Formula  Space group  experiment  Functional  Calculated direct band gap [eV]
matlockite-type BaFI  P4/nmm  -  PBEsol  3.740
GeO2  P63/mmc  GeO2 (rutile, P42/mnm): band gap = 4.68 eV (10 K, optical absorption)  HSE06  4.546